Computed values

Task: estimate the r2SCAN result for Fe13Co3 in #123.
Answer: formation energy -0.10 eV/atom

Q: What does HSE06+D3 give for ScGeTe4 in #2?
A: The formation energy is -0.57 eV/atom.

Task: estimate the r2SCAN result for cesium tetrabromomercurate(II) in #14.
Answer: formation energy -1.45 eV/atom

Q: What does r2SCAN give for SrNdPt4 in #216?
A: The formation energy is -1.04 eV/atom.

Task: estimate the r2SCAN result for SrCa2Ir in Cmcm.
Answer: formation energy -0.27 eV/atom

Task: estimate the r2SCAN+rVV10 result for rhombohedral Sb in R-3m.
Answer: formation energy 0.00 eV/atom
Experiment gives Sb (amorphous, IV, explosive) a formation enthalpy of 2.54 kcal/mol (298 K, relative to crystalline Sb III).

Q: What does r2SCANh give for CdAlSbTe in #160?
A: The formation energy is -0.44 eV/atom.

Task: estimate the r2SCAN result for BaZnSb2 in #62.
Answer: formation energy -0.76 eV/atom

Q: What does r2SCAN give for NbVB3 in #63?
A: The formation energy is -0.82 eV/atom.

Q: What does r2SCAN give for ScPtP in #62?
A: The formation energy is -1.35 eV/atom.

Q: What does HSE06 give for CuInTeS in #24?
A: The formation energy is -0.49 eV/atom.

Q: What does r2SCAN give for Y4BiSe2 in #63?
A: The formation energy is -1.46 eV/atom.

Task: estimate the r2SCAN result for CdIn2GeN4 in #121.
Answer: formation energy -0.09 eV/atom

Q: What does r2SCANh give for monocalcium aluminate in #11?
A: The formation energy is -3.35 eV/atom.
In the lab, CaAl2O4 (P21/c) shows a formation enthalpy of -2327 kJ/mol (298 K).

Q: What does r2SCAN give for Ga2AlN3 in #44?
A: The formation energy is -0.96 eV/atom.

Task: estimate the r2SCAN result for SrMgPd in #62.
Answer: formation energy -0.54 eV/atom

Q: What does vdW-DF-cx give for Bi2Ge3Te6 in #160?
A: The formation energy is -0.12 eV/atom.
In experiments on Bi2Ge3Te6 (R-3m), the formation enthalpy is -266.9 kJ/mol (powder, 298 K, EMF of concentration cells).

Task: estimate the r2SCAN result for Tb4RhIn in F-43m.
Answer: formation energy -0.64 eV/atom

Task: estimate the r2SCAN result for GaAl3O6 in #2.
Answer: formation energy -2.99 eV/atom

Q: What does PBEsol give for Zr4Co4Ge7 in #139?
A: The formation energy is -0.72 eV/atom.

Task: estimate the r2SCAN result for BaTb2O4 in #62.
Answer: formation energy -3.58 eV/atom

Task: estimate the HSE06 result for tin(IV) sulfide in #227.
Answer: formation energy -0.42 eV/atom
In the lab, SnS2 (P-3m1) shows a formation enthalpy of -167 kJ/mol (298 K).

Q: What does r2SCAN give for Cd5SeS4 in #160?
A: The formation energy is -0.80 eV/atom.

Task: estimate the r2SCAN result for La3HfPd12 in #123.
Answer: formation energy -0.83 eV/atom